Computed values

FeMgF4 in Cmmm by PBEsol → atomic volume 11 Å3/atom
(001) Al5Cu surface in P2/m, 13.3 Å thick film by LDA → mean distance to the closest neighbouring atom 2.644 Å, slab thickness between the outermost nuclei 11.70 Å, minimum nearest-neighbour distance 2.569 Å
ordered Na3BSe2.5S0.5 in P1 by PBEsol (remark: doubtful) → hole effective mass mh* harmonically averaged over directions 1.488 m0
(100) SnCrO4 surface in Cmmm, 9.8 Å thick film by PBEsol → surface formation energy 1.2 J m⁻²
Y2SSe2 in P-6m2, neutral Y vacancy (6-fold site), under -1% of biaxial strain in the (0001) plane (on the ordered crystal's own axes), 35-atom cell by PBEsol → calculated largest energy gap near the Fermi level 0.843 eV, calculated energy gap between occupied and unoccupied states 0.000 eV
GaMnGe in P4/nmm, titanium substituting for manganese, 12.5% Ti substitution by LDA → electronic density of states near the Fermi level (within about 0.4 eV) 0.571 states/eV per atom, DOS spin polarization near EF -11.19 %, total spin moment ms of the cell 14.11 Bohr magnetons, largest on-site spin moment 2.108 Bohr magnetons
Na4HgP2 in R-3m, Sn substituting for P, 1 in 8 by LDA (remark: doubtful: the moment doesn't fit the electron count, so bands are partly filled on this k-mesh) → total spin moment ms of the cell 0.753 Bohr magnetons, largest on-site spin moment 0.394 Bohr magnetons
(110) chalcopyrite copper indium diselenide surface in I-42d, 6.1 Å thick film by PBEsol → CBM depth below vacuum 4.5 eV [observed: CuInSe2 (chalcopyrite, I-42d): electron affinity 4.58 eV (300 K)]
ordered CrMo0.5W0.5N2 in Fmm2 by PW91 (remark: doubtful) → electronic density of states near the Fermi level (within about 0.4 eV) 0.672 states/eV per atom
(110) MoTiSi4 surface in F222, 4.1 Å thick film by PBE → surface formation energy 2.1 J m⁻²
(11-20) CuPt-ordered In0.5Ga0.5Sb surface, 9.1 Å thick film by WC (remark: doubtful: it includes the strain energy of another functional's geometry) → surface formation energy 0.4 J m⁻²
InScYN3 in P3m1, neutral scandium-on-indium antisite, 24-atom cell, μi = μi(pure element) by SevenNet-0 (machine-learned potential) → formation energy E_f -4.6 eV
Sn3CaSeS3 in P4/mmm by r²SCAN → ΔEf -0.9 eV/atom
CuZr2Se4 in Fd-3m by PBEsol → ΔEf -1.1 eV/atom
HgIn2 in I4/mmm, (100) surface, 3.4 Å film by PBEsol → work function φ 4.2 eV
MoNb2TiN4 in P-6m2, antimony substituting for molybdenum, site fraction 1/4 by PBEsol → electronic density of states near the Fermi level (within about 0.4 eV) 0.488 states/eV per atom
Ca2Sn in Pnma by PBE → cell length a 7.803 Å, lattice constant b 5.131 Å, unit-cell edge length c 9.600 Å, crystallographic density Dx 3.437 g/cm3, mean distance to the closest neighbouring atom 3.223 Å, minimum nearest-neighbour distance 3.160 Å [observed: a = 7.975, b = 5.044 Å (experimental column, on the paper's own axes), density 3.47 g/cm³ (single crystal, 273 K)]
(100) Ag4NaBr5 surface in C2/m, 17.9 Å thick film by PBE → ionisation energy 6.0 eV
Sn2Ge2Te3Se in Cm by PET-OMat-S (machine-learned potential) → transverse elastic wave velocity in the polycrystal 1.682 km s⁻¹, elastic Debye temperature θD 178.3 K
beta-BaZn2As2 in I4/mmm, (101) surface, 11.7 Å film by PET-OMAD-S (machine-learned potential) → surface formation energy 0.6 J m⁻²
antimony(III) telluride in Pnma, atomically thin sheet, thickness of 2 layers by HSE06@PBE → CBM depth below vacuum 3.9 eV
(111) nickel surface, 5.9 Å thick film by PBEsol → electronic density of states near the Fermi level (within about 0.2 eV) 1.793 states/eV per atom, DOS spin polarization near EF -82.71 %, largest on-site spin moment 0.737 Bohr magnetons
(11-20) ordered Hg0.5Zn0.5Te surface in R3m, 8.9 Å thick film by PBE → calculated minimum direct energy gap 1.192 eV
Cd4ZnS3Se2 in Imm2 by GLLB-SC → hole effective mass mh* harmonically averaged over directions 0.385 m0